## MgGeO3 [Cm], Si substituting for Ge (6-fold site), 1 in 6
HSE06@PBE results
calculated largest gap near E_F: 2.157 eV
calculated electronic gap between occupied and empty levels: 2.157 eV
observed: undoped MgGeO3 (Pbca): optical gap = 5.68 eV (polycrystal, 295 K, diffuse reflectance)

## InP, neutral point defect P(In), calculated in a cell of 32 atoms
PBE+D3(BJ) results
calculated largest gap near E_F: 0.456 eV
calculated electronic gap between occupied and empty levels: 0.456 eV
observed: undoped InP (zinc blende, F-43m): band gap = 1.34 eV (300 K)

## ordered MoS₀.₅Se₁.₅ [P3m1], -0.75% biaxial strain in the (0001) plane
PBE+D3(BJ) results
calculated largest gap near E_F: 0.684 eV
calculated electronic gap between occupied and empty levels: 0.684 eV

## Li2TaNbO6 [Amm2], Bi substituting for Ta, 1 in 4
HSE06@PBE results
remark: doubtful
calculated largest gap near E_F: 2.941 eV

## InAlO₃ [R3c], neutral point defect Oᵢ, calculated in a cell of 40 atoms
HSE06@PBE results
calculated largest gap near E_F: 3.662 eV
calculated electronic gap between occupied and empty levels: 3.662 eV

## HfO2 [P42/nmc], Si substituting for Hf, under +3% of biaxial strain in the (001) plane, 12.5% Si
PBE0@PBE results
calculated largest gap near E_F: 6.466 eV
calculated electronic gap between occupied and empty levels: 6.466 eV
observed: undoped HfO2 (phase not stated): band gap = 5.65 eV (indirect)

## ZnMgGeO₄ [I2₁2₁2₁]
HSE06@PBE results
calculated largest gap near E_F: 4.249 eV
calculated electronic gap between occupied and empty levels: 4.249 eV

## FeNaO₂ [C2/m], neutral point defect V(Na), calculated in a cell of 32 atoms
SCAN results
calculated largest gap near E_F: 0.694 eV
calculated electronic gap between occupied and empty levels: 0.694 eV

## demicheleite-(Cl) (BiSCl) [Pnma], point defect Sb(S), 1/8 substitution
HSE06@PBE results
calculated largest gap near E_F: 1.054 eV
calculated electronic gap between occupied and empty levels: 0.491 eV
total spin moment per cell: 0.999 μ_B
maximum atom-resolved spin moment: 0.152 μ_B
observed: undoped BiSCl (SbSI type, Pnma): band gap = 1.89 eV

## SnSi₅ [Fmm2], point defect Ge(Si) (site 6 of 7), 1/30 substitution
HSE06 results
calculated largest gap near E_F: 0.716 eV

## ordered Si₀.₅Ge₀.₅ [P1], point defect Al(Si) (site 3 of 6), 1/12 substitution
PBE results
calculated largest gap near E_F: 0.375 eV
calculated electronic gap between occupied and empty levels: 0.000 eV
observed: Si0.5Ge0.5 (alloy, amorphous): optical gap = 1.45 eV (film, hydrogenated a-Si,Ge:H, about 50 at.% Ge, glow discharge, Tauc plot)

## GaN, -0.75% biaxial strain in the (0001) plane
r2SCAN results
calculated largest gap near E_F: 2.547 eV
calculated electronic gap between occupied and empty levels: 2.547 eV
observed: unstrained GaN (P63mc): band gap = 3.4 eV (bulk)